Calculations on Al7P3Sb4 (R3m, #160) with PW91 yield a theoretical band gap Eg of 0.38 eV.

In the lab, LaCoO3 (Pm-3m) shows a volume of 11.15 Å³/atom (diffraction). With PBEsol, we obtain for cubic LaCoO3 (Pm-3m) a volume per atom of 10.8 A^3/atom.